Q: What does SevenNet-l3i5 (machine-learned potential) give for Zn6HfO8 (Fm-3m)?
A: The mean atomic volume is 11 Å³/atom.

Q: What does optB88-vdW give for Au2 Ru1 Y3 (P4/mmm, #123)?
A: The theoretical E_g is 0.0 eV.

Q: What does PET-OMat-S (machine-learned potential) give for RbMgAgTe2 (I-4m2)?
A: The mean atomic volume is 33 Å³/atom.

Task: estimate the HSE06+BSE result for Ba1 O8 Ti1 V2 (P-3m1, #164).
Answer: binding energy E_b of the lowest-energy direct exciton 0.771 eV and BSE refractive index at 589 nm 2.247

Q: What does PET-MAD-S 1.6 (machine-learned potential) give for Ge4 Mo3 Si2 (C222, #21)?
A: The lowest zone-center optical phonon frequency (negative if imaginary) is 130.7 cm⁻¹.

Q: What does sX-LDA give for Br1 Cs1 O4 (I41/amd, #141)?
A: The theoretical E_g is 6.4 eV.

Task: estimate the r²SCAN+D3(BJ)+SOC result for S3 Se3 V2 Zr1 (P3m1, #156).
Answer: net spin moment 0.2 Bohr magnetons per atom

Q: What does DFT-PBEsol give for N1 Sc1 Zr1 (P-6m2, #187)?
A: The mean atomic volume is 15 Å³/atom.

Q: What does PET-OMat-S (machine-learned potential) give for Mo6RhAg (Pm-3)?
A: The formation energy is 0.2 eV atom⁻¹.

Q: What does DFT (LDA) give for α-PbO2-type tin dioxide (Pbcn, #60) (remark: doubtful: it includes the strain energy of another functional's geometry)?
A: The formation energy is -2.1 eV atom⁻¹.
When SnO2 (rutile, P42/mnm) is measured, the formation enthalpy is -138.8 kcal/mol.

Q: What does DD-RSH-CAM give for Al2 As3 In2 P1 (P3m1, #156) ((10-10) in-plane biaxial strain of -1.2%)?
A: The theoretical E_g is 1.7 eV.

Task: estimate the DFT-r2SCAN result for BN (F-43m).
Answer: bulk modulus K 391 GPa
In experiments on BN (F-43m), the bulk modulus is 381 GPa (zincblende, single crystal, Brillouin scattering).

Task: estimate the DFT-HSE06 result for Ag2 Be1 Ge1 S4 (I-42m, #121).
Answer: theoretical lowest direct band-gap energy E_dir 1.852 eV

Task: estimate the DFT (LDA) result for Al2 Ba4 Mg3 Zn1 (Cm, #8).
Answer: formation energy -0.1 eV atom⁻¹

Q: What does DFT-r2SCAN give for MgTiGa2 (P4/mmm) (+0.8% uniaxial strain along [001])?
A: The DOS near E_F (about ±0.2 eV) is 0.344 states/eV per atom, the mean Fermi speed is 5.653 10⁵ m/s, the E_strained − E_unstrained is 0.522 meV per atom and the uniaxial tensile stress (negative in compression) is 1.257 GPa.

Q: What does HISS give for Al1 As1 B2 P1 Sb1 (Cm, #8)?
A: The empirical-model Hv is 12.78 GPa, the longitudinal wave speed c_L in a polycrystal is 7.103 km/s, the aggregate shear-wave velocity V_S is 4.359 km/s and the Debye temperature from elastic wave velocities is 555.3 K.

Task: estimate the DFT-HSE06 result for Mg2CdPt3Zn2 (Immm).
Answer: bulk modulus K 125 GPa

Q: What does DFT (LDA) give for SbNTe (P21/c)?
A: The mean atomic volume is 31 Å³/atom.

Task: estimate the DFT-HSE06 result for Ca2 O3 Ta1 (C2/m, #12).
Answer: mean atomic volume 12 Å³/atom

Task: estimate the DFT-r2SCAN result for Lu2HfN3 (P-3m1).
Answer: mean atomic volume 13 Å³/atom

Task: estimate the rVV10 result for Ir1 Se4 Sn1 (C2/m, #12) (remark: without LO-TO splitting).
Answer: maximum zone-center phonon frequency (no LO-TO splitting) 199 cm⁻¹

Q: What does CHGNet 0.3.0 (machine-learned potential) give for HP-Bi2O3 (P31c)?
A: The mean atomic volume is 17 Å³/atom.
Measurements on Bi2O3 (P-421c) find a volume of 16.88 Å³/atom (diffraction).

Q: What does DFT-PBEsol give for Au1 Zr1 (Cmcm, #63)?
A: The DOS near E_F (about ±0.2 eV) is 1.072 states/eV per atom, the mean Fermi speed is 2.497 10⁵ m/s, the Drude plasma energy ħω_p averaged over directions is 3.521 eV and the direction-averaged ρλ is 12.34 10⁻¹⁶ Ω m².

Q: What does DFT-HSE06 give for TeO3 (R-3c) (-3% biaxial strain in the (0001) plane)?
A: The theoretical lowest direct band-gap energy E_dir is 3.153 eV, the E_strained − E_unstrained is 11.46 meV per atom and the half-trace of the in-plane stress tensor (compression negative) is -5.160 GPa.